DFT results

With HSE, we obtain for Na2 O2 Pt1 (space group Immm) a V/N of 13.6 A^3/atom. Experimentally, Na2 O2 Pt1 (Immm) has a volume of 13.71 Å³/atom (diffraction).